PBEsol predicts that IrNi3GeSi3 (Pm) has a volume of 13 Å3/atom.
r2SCAN gives W4MnFeB4 (P4/m) a calculated energy band gap of 0.0 eV.
SCAN gives Ca2Zn2S3Se (P3m1) a formation enthalpy of -1.4 eV atom⁻¹.
PBEsol predicts that LaHfNO2 (Imma) (remark: without LO-TO splitting) has a top zone-centre optical mode of 795 1/cm.
PBEsol predicts that a 2D sheet of CrGeTe3 has an IP of 4.9 eV.
PBEsol predicts that BaScO2I (Cmcm) has a volume of 23 Å3/atom.
HSEsol gives 2H delafossite CuAlO2 a calculated Eg (direct) of 4.016 eV.
r2SCAN+D3(BJ) gives ZrGeTe4 (Cmc2_1) (-3.6% strain along [001], no Poisson relaxation) an average nearest-neighbor distance of 2.717 Å, a d_min(Ge–first shell) of 2.656 Å and a longest Ge bond length in the first coordination shell of 2.814 Å.
PBEsol gives Ge2Sn2S3Se (Cm) a formation enthalpy of -0.4 eV atom⁻¹.
PBE predicts that MgCd2ZnSe4 (I-4) has a formation enthalpy of -0.8 eV atom⁻¹.
PBEsol predicts that YFe2Si2 (I4/mmm) has a crystal density of 5.891 g/cc, an average nearest-neighbor distance of 2.402 Å, a cell parameter a of 3.915 Å, a cell parameter along the c axis of 9.445 Å and an average of the 4 shortest interatomic distances from the Fe site of 2.242 Å. In experiments on it, a = 3.91, c = 9.92 Å (powder).
SevenNet-0 (machine-learned potential) gives Zr4TaC5 (I4/mmm) (+1.6% uniaxial strain along [100]) a volume of 13 Å3/atom.
PET-OMat-S (machine-learned potential) gives Zr4Al2CN (P-3m1) a formation enthalpy of -0.9 eV atom⁻¹.
PBE+D3(BJ) predicts that a 2D sheet of Sb2Te3 (+3% in-plane biaxial strain) has an IP of 5.1 eV.
PET-OMat-S (machine-learned potential) gives Na5AgTe3 (P-62m) a formation enthalpy of -0.7 eV atom⁻¹.
PBEsol predicts that La2ScGaO6 (Fm-3m) has a volume of 12 Å3/atom.
PBE gives La2NiLiSb4 (P-4m2) ((100) biaxial strain, ε = -2%) a volume of 24 Å3/atom.
HSE06 predicts that In3Al2P4Sb (P1) (in the unit cell of In3Al2As4Sb) has a calculated Eg (direct) of 1.108 eV.
LDA gives Hf3Nb2N5 (R-3m) a volume of 11 Å3/atom.
HSE03 gives HfZrTiSiO8 (I-4m2) (+2% biaxial strain in the (110) plane) a calculated energy band gap of 4.9 eV.
LDA predicts that Ga2AlN3 (I-4m2) has a volume of 11 Å3/atom.
r2SCAN gives CaMg2Bi2 (P-3m1) (+0.5% uniaxial strain along [1-100]) a total energy per atom referenced to zero strain of 0.147 meV per atom and a σ_uniaxial (tensile > 0) of 0.325 GPa.
PW91 predicts that CoAg (Cmmm) (in the unit cell of CoCu) has a magnetic moment per atom of 0.7 μB per atom.
LDA gives Bi2RuAlO6 (Fm-3m) (at 2 GPa) a mean density of states in a window of roughly ±0.2 eV centred on EF of 0.451 states/eV per atom.